First-principles data

We ran r2SCAN+U on thortveitite-type Mg2As2O7 in C2/m and found that its cell volume per atom is 12 A^3/atom. Experimentally, it has a volume of 11.77 Å³/atom (diffraction).

We ran DD-RSH-CAM with spin-orbit coupling on dolomite-type MgCdC2O6 and found that its computed VBM–CBM gap is 8.2 eV.

We ran r2SCAN on CoMnB2 in Pmc2_1 and found that its mass density is 7.01 g/cc, its energy relative to the most stable decomposition products is 63 meV/atom, its cohesive energy of the solid is 5.40 eV atom⁻¹ and its total DOS at the Fermi energy is 0.39 per eV per atom.

We ran r2SCAN+U fit to orders on V2Cs2HBr5 in Ama2 (transition: Néel) and found that its paramagnetic Curie temperature θp by total-energy mapping of magnetic orders is -530 K.

When Zr7Zn2Te2 in Imm2 is calculated with r2SCAN, the highest magnetic moment on any atom is 0.17 Bohr magnetons, the net magnetization is 0.00 T, the abs((N_↑ − N_↓)/(N_↑ + N_↓)) at EF is 0.0 % and the energy advantage of parallel spin alignment over the best alternative arrangement is -1 meV per magnetic atom.

When Li5Fe3F12 in P1 is calculated with r2SCAN+U, the formation energy per atom is -2.9 eV atom⁻¹.

We ran r2SCAN+rVV10 on Bi2CdBaNa2 in Pmc2_1 and found that its mass density is 6.09 g/cc, its energy relative to the most stable decomposition products is -19 meV/atom, its cohesive energy of the solid is 2.49 eV atom⁻¹ and its total DOS at the Fermi energy is 0.00 per eV per atom.

We ran r2SCAN on Sn6Os7Dy4 in Im-3m (remark: 4f moments left out; the magnetic order is undecided) and found that its highest magnetic moment on any atom is 0.26 Bohr magnetons, its net magnetization is 0.06 T, its abs((N_↑ − N_↓)/(N_↑ + N_↓)) at EF is 35 % and its energy advantage of parallel spin alignment over the best alternative arrangement is 3 meV per magnetic atom.

When Cr2NF3 in Imm2 is calculated with r2SCAN+U, the mass density is 3.86 g/cc, the energy relative to the most stable decomposition products is 369 meV/atom and the total DOS at the Fermi energy is 0.26 per eV per atom.

We ran HSE06 on HoNaCs2S3 in C2/m (remark: 4f levels left out) and found that its computed VBM–CBM gap is 3.5 eV.

We ran r2SCAN+rVV10 on TaPbS3 in Pma2 (remark: the magnetic order is undecided) and found that its highest magnetic moment on any atom is 0.10 Bohr magnetons, its net magnetization is 0.01 T, its abs((N_↑ − N_↓)/(N_↑ + N_↓)) at EF is 2 % and its energy advantage of parallel spin alignment over the best alternative arrangement is 3 meV per magnetic atom.

We ran r2SCAN+D3 on (S2OF2)(CF4) in P1 and found that its magnetic moment per atom is 0.0 μ_B/atom.

We ran r2SCAN+U+rVV10 on Pd3Ni2Cl10 in C2/m and found that its formation energy per atom is -0.8 eV atom⁻¹.

We ran r2SCAN+rVV10 on In2Fe3Ag5S10 in Pm and found that its computed direct band gap is 0.90 eV.

We ran PBE on PdSrSi3 in I4mm and found that its cell volume per atom is 19 A^3/atom.

When AgErF4 in P4/mmm is calculated with HSE06 (remark: 4f levels left out), the computed direct band gap is 4.79 eV.

When KMo2Br7 in Cmcm is calculated with r2SCAN+rVV10, the highest magnetic moment on any atom is 1.79 Bohr magnetons and the net magnetization is 0.00 T.

When AgKO2 in Pmmm is calculated with r2SCAN, the G is 24 GPa and the Young's modulus (Y) is 63 GPa.

When LaBi in Fm-3m is calculated with r2SCAN, the formation energy per atom is -1.3 eV atom⁻¹. In the lab, it shows a formation enthalpy of -53 kcal/mol (NaCl type).

We ran r2SCAN on Sr2P2S6 in P21/c and found that its mass density is 2.94 g/cc and its cohesive energy of the solid is 4.13 eV atom⁻¹.

We ran r2SCAN+rVV10 on CdHgSe2 in I-42d and found that its mass density is 6.81 g/cc, its energy relative to the most stable decomposition products is 17 meV/atom and its cohesive energy of the solid is 2.34 eV atom⁻¹.

We ran PBE on Mo2Cs3F9 in R3m and found that its mass density is 4.34 g/cc, its energy relative to the most stable decomposition products is 1 meV/atom and its cohesive energy of the solid is 4.41 eV atom⁻¹.

We ran HSE06 on Zn2PN3 in Cmc21 and found that its formation energy per atom is -0.5 eV atom⁻¹.

When BaCa2Sb2 in P-3m1 is calculated with HSE06, the computed direct band gap is 2.16 eV.